First-principles data

[r²SCAN] B4 magnesium selenide, (10-10) face: specific surface energy = 0.5 J/m2
[r²SCAN] MgCoAl₄ [Cmcm]: D_calc = 3.40 g/cm3, formation energy with respect to competing phases = 80 meV atom⁻¹, cohesive energy of the solid = 3.64 eV per atom, density of states at the Fermi energy = 0.23 per eV per atom
[HSEsol] PbMg₇Cd₈Te₈Se₈ [P1]: formation energy from the elements = -0.9 eV per atom
[r²SCAN] V₂SiO₅ [I4₁/amd], (001) face (remark: may be polar): specific surface energy = 2.2 J/m2
[r²SCAN] orthorhombic La₂TiO₅: calculated minimum direct energy gap = 4.00 eV
[r²SCAN] ScCrO3 [R-3]: largest site-resolved magnetic moment = 2.41 Bohr magnetons, volume magnetization μ0M = 0.00 T, energy gain of the FM state over the most stable alternative spin configuration = -20 meV per magnetic atom; vs measured: ScCrO3 (Pnma): ordered moment = 2.7 μB (for Cr, at 1.5 K, by neutron diffraction, on a powder)
[r²SCAN] ZnHfN₂ [P3m1], (10-11) face: specific surface energy = 1.5 J/m2
[r²SCAN] RuO3 [P6322], interstitial Fe: Eb of one added Fe atom = 5.26 eV, volume occupied by a single inserted Fe atom = 8.2 Å^3, difference in total cell magnetic moment (with minus without one interstitial Fe atom) = 3.65 Bohr magnetons